## CrMn3Te8 (space group R-3m)
HSE06 results
computed band-gap energy: 0.00 eV

## AgIn4(110) slab (space group I4/m), 14.6 Å thick layer
HSE06 results
remark: doubtful: the k-mesh, or the interpolation on it, may be too coarse
density of states within about 0.2 eV of the Fermi energy: 0.404 states/eV per atom

## Pd2TeSe3 (space group Pc)
PBEsol results
density of states within about 0.4 eV of the Fermi energy: 0.570 states/eV per atom

## Mg4La3Sc (space group P4/mmm), neutral lanthanum vacancy (next to 6 La and 8 Mg), 32-atom simulation cell
PBEsol results
density of states within about 0.4 eV of the Fermi energy: 1.118 states/eV per atom

## Ge8SiC (space group Imm2), antimony on the silicon site, on 1 of 5 sublattice sites
HISS results
density of states within about 0.4 eV of the Fermi energy: 0.098 states/eV per atom

## gamma-copper(I) iodide
GFN1-xTB (tight binding) results
average volume per atom: 29.7 Å^3/atom
measured: volume = 27.74 Å³/atom (diffraction)

## RuCoNi(010) slab (space group Pmm2), 5.3 Å thick layer
PBEsol results
average nearest-neighbor distance ⟨d_NN⟩: 2.445 Å
slab thickness between the outermost nuclei: 3.570 Å
shortest interatomic distance d_min: 2.418 Å

## Au2Zn2In (space group P4/mbm)
rev-vdW-DF2 results
density of states within about 0.2 eV of the Fermi energy: 0.287 states/eV per atom

## Pd8Al (space group I4/mmm), (001) surface, 5.8 Å film
SG4 results
density of states within about 0.2 eV of the Fermi energy: 1.315 states/eV per atom

## Ti2WCo3AlGe2 (space group Pm)
PET-OMat-S (machine-learned potential) results
formation energy from the elements: -0.32 eV per atom

## NbCo2Te3 (space group P21/m)
rVV10 results
density of states within about 0.4 eV of the Fermi energy: 0.772 states/eV per atom
DOS spin polarization near E_F: -32.80 %
maximum site-projected spin moment: 1.252 μB

## thortveitite (Sc2Si2O7) (space group C2/m), Ru substituting for Sc, 1 in 8
PBEsol results
total magnetization of the cell: 1 μB
maximum site-projected spin moment: 0.680 μB